## Ca$_2$PN$_3$ [Cmc2$_1$]
LMBJ results
hole mass (harmonic mean over directions): 1.868 m_e

## ZnMgO$_2$ [P3m1], SL with (m, n) = (1, 1)
DFT (PBEsol) results
shear modulus (Hill average): 42.84 GPa
Young's modulus (Hill average): 115.9 GPa
Poisson's ratio (Hill average): 0.352
longitudinal speed of sound in a polycrystal: 6.634 km/s
transverse speed of sound in a polycrystal: 3.167 km/s
elastic Debye temperature: 465.5 K

## VCrPt2 [P4/mmm], 1 + 1 superlattice
DFT (PBEsol) results
density of states within about 0.4 eV of the Fermi level: 1.053 states/eV per atom
spin polarisation near the Fermi level: 14.64 %
largest spin moment on one atom: 0.504 μB

## wolframite-type magnesium molybdate [P2/c]
HSE06 hybrid DFT results
theoretical band gap: 3.92 eV
experiment: MgMoO4 (C2/m): optical gap = 4.97 eV (the energy at which the edge's Urbach tails converge, from 100 to 500 K, by optical absorption, on a single crystal)

## AuAgKFrTe$_2$ [P3m1], SL with (m, n) = (1, 1)
PET-MAD-S 1.6 (machine-learned potential) results
bulk modulus: 19 GPa

## MnWTa$_2$ [P4/mmm]
DFT-LDA results
remark: doubtful: it includes the strain energy of another functional's geometry
energy of formation: -0.11 eV per atom

## CoRhPt4 [Cmme], 2 + 2 superlattice
DFT (PBEsol) results
net moment: 0.59 μB per atom

## YSiGe [P2/c], 2 + 2 superlattice
mBEEF results
theoretical band gap: 0.00 eV